DFT results

RPBE gives 19H-SiC ((10-10) biaxial strain, ε = +1%) a computed smallest direct gap of 3.118 eV. As measured, unstrained SiC (3C, F-43m) has a smallest direct gap of 6.0 eV (298 K). DFT-PBE predicts that wurtzite GaP has a computed smallest direct gap of 1.393 eV. Measurements on GaP (P63mc) find a band gap of 2.19 eV (nanostructure, film, 10 K, photoluminescence excitation). HSE06@PBE gives Al4P2AsSb (space group P-42m) a computed smallest direct gap of 1.202 eV. HSE06@PBE gives rock-salt LiI (at 3 GPa) a computed smallest direct gap of 5.778 eV. Experimentally, LiI (Fm-3m) at ambient pressure has a band gap of 5.9 eV. DFT-PBE predicts that BaSi6N8 (space group Imm2) has a computed smallest direct gap of 3.642 eV. HSE06@PBE gives SnHfSi2O8 (space group Imm2) (+1.6% (001) biaxial strain, out-of-plane dimension fixed) a computed smallest direct gap of 4.609 eV. optB88-vdW predicts that KI (space group Fm-3m) has a computed smallest direct gap of 4.127 eV. Measurements on it find a band gap of 6.2 eV (rocksalt). HSE06@PBE predicts that In6Se5S (space group Cm) has a computed smallest direct gap of 0.972 eV.